{"formula": "beta-Ga2O3", "xc": "optB88-vdW", "elastic stiffness constant C33 [GPa]": 313, "elastic stiffness constant C44 [GPa]": 48.0, "elastic stiffness constant C66 [GPa]": 89.9}
{"formula": "LiF", "sg": "Fm-3m", "xc": "BEEF-vdW", "atomic volume [Å³ per atom]": 9, "measured": "volume 8.17 Å³/atom (diffraction)"}
{"formula": "CdI2-type TiCl2", "sg": "No. 164", "xc": "HSEsol", "atomic volume [Å³ per atom]": 24}
{"formula": "Sr4V2O4(Se2O5)(SeO3)4", "sg": "No. 43", "xc": "HSE06+D3", "computed bandgap energy [eV]": 4.2, "measured": "band gap 2.66 eV (powder, UV-vis diffuse reflectance)"}
{"formula": "c-Zr3N4", "case": "single point on the r2SCAN geometry", "xc": "r²SCANh", "computed bandgap energy [eV]": 1.6, "measured": "band gap 1.6 eV (cubic (c-Zr3N4))"}
{"formula": "chalcopyrite CdSiAs2", "xc": "r²SCAN+D4", "computed minimum direct band gap [eV]": 1.17, "measured": "band gap 1.55 eV"}
{"formula": "Cr5B3", "sg": "No. 140", "xc": "PET-OMATPES (a learned potential that was trained on r²SCAN), at its own relaxed structure and not DFT's", "atomic volume [Å³ per atom]": 9, "measured": "volume 9.18 Å³/atom (diffraction)"}
{"formula": "BaEr2ZnO5", "sg": "No. 62", "xc": "HSE06+D3", "remark": "4f levels left out", "computed minimum direct band gap [eV]": 4.75}
{"formula": "KF", "sg": "Fm-3m", "xc": "BLYP", "atomic volume [Å³ per atom]": 20, "measured": "volume 19.11 Å³/atom (diffraction)"}
{"formula": "alpha-KNO3", "xc": "r²SCAN+D4", "unit-cell edge length a [angstrom]": 6.166, "unit-cell parameter b [angstrom]": 5.403, "unit-cell parameter c [angstrom]": 9.153, "measured": "a = 6.431, b = 5.414, c = 9.166 Å (298 K, diffraction, on the paper's own axes)"}
{"formula": "Zr2InC MAX phase", "xc": "optB88-vdW", "elastic stiffness constant C33 [GPa]": 219, "elastic stiffness constant C44 [GPa]": 72.3, "elastic stiffness constant C66 [GPa]": 93.1}
{"formula": "W18O49", "sg": "P2/m", "xc": "vdW-DF3-opt2", "unit-cell edge length a [angstrom]": 14.093, "unit-cell parameter b [angstrom]": 3.801, "unit-cell parameter c [angstrom]": 17.774, "β angle [deg]": 110.57, "measured": "a = 18.334, b = 3.786, c = 14.044 Å (diffraction structure determination, on the paper's own axes)"}
{"formula": "MgAgAs-type HfNiSn", "xc": "BLYP", "computed minimum direct band gap [eV]": 1.10}
{"formula": "BeAl2O4", "sg": "Pnma", "xc": "PBE+D3", "remark": "of the electrons alone, at long wavelengths", "refractive index": 1.78, "birefringence Δn": 0.00849, "measured": "refractive index 1.75 (chrysoberyl, at 589 nm, single value), size of the birefringence 0.009 (chrysoberyl, single crystal, natural gem)"}
{"formula": "γ-Ni2SiO4", "xc": "BEEF-vdW", "bulk modulus B0 [GPa]": 188, "measured": "bulk modulus 233 GPa (spinel (ringwoodite), anhydrous, K' fixed at 4.8)"}
{"formula": "CaGeO3 perovskite", "sg": "Pnma", "xc": "r²SCANh", "computed bandgap energy [eV]": 3.8}
{"formula": "L12 YPt3", "sg": "No. 221", "xc": "r²SCAN+rVV10", "unit-cell edge length a [angstrom]": 4.079, "measured": "a = 4.075 Å (ordered Cu3Au type)"}
{"formula": "GdNi", "sg": "No. 63", "xc": "DFT-PBEsol", "remark": "in its own antiferromagnetic order", "magnetic moment per atom [Bohr magnetons per atom]": 0.0, "measured": "saturation moment per atom 3.7 μB (bulk magnetization)"}
{"formula": "GaN", "xc": "r²SCANh", "bulk modulus B0 [GPa]": 204, "measured": "bulk modulus 188 GPa (hexagonal)"}
{"formula": "Nd2Zr2O7", "sg": "No. 227", "xc": "DFT (LDA)", "remark": "4f levels left out", "computed minimum direct band gap [eV]": 3.42}
{"formula": "BaMn2As2", "sg": "No. 139", "xc": "DFT-HSE06", "remark": "in its own antiferromagnetic order", "magnetic moment per atom [Bohr magnetons per atom]": 0.0}
{"formula": "blue vitriol (CuSO4·5H2O)", "xc": "r²SCAN+D4", "unit-cell edge length a [angstrom]": 5.948, "unit-cell parameter b [angstrom]": 6.007, "unit-cell parameter c [angstrom]": 10.549, "α [deg]": 77.34, "β angle [deg]": 82.43, "angle between the a and b axes [deg]": 72.75, "measured": "a = 5.968, b = 6.096, c = 10.637 Å (single crystal, 100 K, single-crystal X-ray diffraction, on the paper's own axes)"}
{"formula": "Li2B4O7", "sg": "No. 110", "xc": "B3LYP, Reuss's bound, as under hydrostatic pressure", "bulk modulus B0 [GPa]": 40}
{"formula": "AgNbO3", "sg": "Pbcm", "xc": "optB86b-vdW", "unit-cell edge length a [angstrom]": 5.566, "unit-cell parameter b [angstrom]": 5.637, "unit-cell parameter c [angstrom]": 15.611, "measured": "a = 5.546, b = 5.603, c = 15.636 Å (292 K, diffraction, on the paper's own axes)"}